DFT results

formula, space group, system, method, result, experimental value
HfZrTi₂O₈, "Pmm2, No. 25", -, GGA-PBEsol, a 3.874 Å; cell parameter along the b axis 3.889 Å; unit-cell parameter c 10.10 Å; density 5.386 g cm⁻³; mean nearest-neighbour distance 1.978 Å, -
La₈Se, "P6̄2m, No. 189", -, GGA-PBEsol, a 9.459 Å; unit-cell parameter c 3.774 Å; density 6.758 g cm⁻³; mean nearest-neighbour distance 3.309 Å, -
Zr3Nb2C5, I4/mmm, at 10 GPa, GGA-PBE, a 3.227 Å; unit-cell parameter c 22.73 Å; density 7.288 g cm⁻³; mean nearest-neighbour distance 2.245 Å; d_min(C–first shell) 2.217 Å; largest C–ligand distance in the first coordination shell 2.353 Å, -
γ-TaNO, -, -, r²SCAN, "a 13.09 Å; cell parameter along the b axis 3.864 Å; unit-cell parameter c 6.731 Å; density 8.639 g cm⁻³; mean nearest-neighbour distance 1.947 Å; ∠(a, c) of the conventional cell 107.7 deg", "a = 12.931, b = 3.874, c = 6.698 Å (powder X-ray diffraction, on the paper's own axes)"
InGa₂AlSe₄, "P3m1, No. 156", -, PBE+D3(BJ), a 3.822 Å; unit-cell parameter c 32.47 Å; density 4.828 g cm⁻³; mean nearest-neighbour distance 2.516 Å, -
BaNi₂PAs, "P4mm, No. 99", uniaxial strain ∥ [110]: -1.6%, GGA-PBE, a 3.947 Å; unit-cell parameter c 6.230 Å; density 6.173 g cm⁻³; mean nearest-neighbour distance 2.511 Å; d_min(Ba–first shell) 3.296 Å; largest Ba–ligand distance in the first coordination shell 3.947 Å, -
TaNbCo6, P-6m2, -, GGA-PBEsol, a 5.098 Å; unit-cell parameter c 4.093 Å; density 11.31 g cm⁻³; mean nearest-neighbour distance 2.448 Å, -
ordered Ge₀.₇₅Si₀.₂₅, "P6₃mc, No. 186", -, r²SCAN, a 3.956 Å; unit-cell parameter c 13.01 Å; density 4.634 g cm⁻³; mean nearest-neighbour distance 2.421 Å, -
Ge₂SiN₄, "I4̄2d, No. 122", (001) in-plane biaxial strain of -1.2%, GGA-PBEsol, a 6.677 Å; unit-cell parameter c 6.729 Å; density 5.078 g cm⁻³; mean nearest-neighbour distance 1.775 Å; d_min(Ge–first shell) 1.851 Å; largest Ge–ligand distance in the first coordination shell 1.854 Å, -
Ta2Co3Ga, P63/mmc, -, GGA-PBE, a 4.892 Å; unit-cell parameter c 7.664 Å, -
Pb₅SnS₃Se₃, "Cm, No. 8", -, GGA-PBEsol, "a 21.93 Å; cell parameter along the b axis 4.220 Å; unit-cell parameter c 7.307 Å; density 7.750 g cm⁻³; mean nearest-neighbour distance 2.939 Å; ∠(a, c) of the conventional cell 109.5 deg", -
ordered WS₀.₅Se₁.₅, "P3m1, No. 156", -, PBE+D3(BJ), a 3.245 Å; unit-cell parameter c 12.61 Å; density 9.196 g cm⁻³; mean nearest-neighbour distance 2.493 Å, -
Y₂PdInSn₄, "P4/mmm, No. 123", -, GGA-PBEsol, a 4.601 Å; unit-cell parameter c 8.651 Å; density 7.923 g cm⁻³; mean nearest-neighbour distance 3.112 Å; d_min(Y–first shell) 3.066 Å; largest Y–ligand distance in the first coordination shell 3.254 Å, -
Ga₃PAs₂, "Cm, No. 8", uniaxial strain ∥ [010]: +2%, GGA-PBE, a 6.896 Å; cell parameter along the b axis 12.25 Å; unit-cell parameter c 6.897 Å; density 4.702 g cm⁻³; mean nearest-neighbour distance 2.431 Å; d_min(As–first shell) 2.456 Å, -
Li₄Ti₃V₂O₁₂, "P3̄, No. 147", -, PBE+U, a 5.116 Å; unit-cell parameter c 9.426 Å, -
WMoO6, P4/nmm, +3% biaxial strain in the (001) plane, GGA-PBEsol, a 5.461 Å; unit-cell parameter c 7.763 Å; density 5.390 g cm⁻³; mean nearest-neighbour distance 1.848 Å; d_min(O–first shell) 1.749 Å; largest O–ligand distance in the first coordination shell 1.943 Å, -
dhcp Al, "P6₃/mmc, No. 194", (0001) in-plane biaxial strain of +3%, GGA-PBE, a 2.939 Å; unit-cell parameter c 9.108 Å; density 2.630 g cm⁻³; mean nearest-neighbour distance 2.840 Å; d_min(Al–first shell) 2.840 Å; largest Al–ligand distance in the first coordination shell 2.939 Å, "unstrained Al (cubic, Fm-3m): density 2.7 g/cm³ (293 K)"
TlGaPAs, "Pmm2, No. 25", -, GGA-PBEsol, a 4.081 Å; cell parameter along the b axis 4.123 Å; unit-cell parameter c 5.884 Å; density 6.374 g cm⁻³; mean nearest-neighbour distance 2.466 Å; d_min(Tl–first shell) 2.587 Å, -
SnSiC2, P63mc, -1.5% uniaxial strain along [11-20], GGA-PBEsol, a 3.318 Å; unit-cell parameter c 10.94 Å; density 5.490 g cm⁻³; mean nearest-neighbour distance 1.944 Å; d_min(Sn–first shell) 2.089 Å; largest Sn–ligand distance in the first coordination shell 2.193 Å, -
zinc-blende ZnSe, F-43m, +2% biaxial strain in the (111) plane, GGA-PBE, a 5.791 Å; density 4.940 g cm⁻³; mean nearest-neighbour distance 2.486 Å; d_min(Zn–first shell) 2.486 Å; largest Zn–ligand distance in the first coordination shell 2.515 Å; (111) out-of-plane strain -1.183 %, "unstrained ZnSe (F-43m): density 5.27 g/cm³ (Irtran 4); unstrained ZnSe (cubic, F-43m): a = 5.667 Å"
Ni4SeTe3, P-6m2, -, GGA-PBE, a 3.952 Å; unit-cell parameter c 10.49 Å; density 8.151 g cm⁻³; mean nearest-neighbour distance 2.604 Å, -
GeSi₂O₆, "C2, No. 5", (001) in-plane biaxial strain of +1%, GGA-PBEsol, a 8.754 Å; cell parameter along the b axis 4.980 Å; unit-cell parameter c 5.493 Å; density 3.118 g cm⁻³; mean nearest-neighbour distance 1.639 Å; d_min(Ge–first shell) 1.740 Å, -
ordered Ge₀.₉Si₀.₁, "R3m, No. 160", -, GGA-PBE, a 4.049 Å; unit-cell parameter c 49.53 Å; density 4.830 g cm⁻³; mean nearest-neighbour distance 2.469 Å; d_min(Ge–first shell) 2.426 Å; largest Ge–ligand distance in the first coordination shell 2.497 Å, -
Ca₃Mn₂O₇, "Cmcm, No. 63", (001) in-plane biaxial strain of -2.4%, GGA-PBEsol, a 18.50 Å; cell parameter along the b axis 5.195 Å; unit-cell parameter c 5.309 Å; density 4.455 g cm⁻³; mean nearest-neighbour distance 1.950 Å; d_min(Mn–first shell) 1.843 Å, "Ca3Mn2O7 (Cmcm): a = 19.37, b = 5.27, c = 5.27 Å (diffraction, on the paper's own axes)"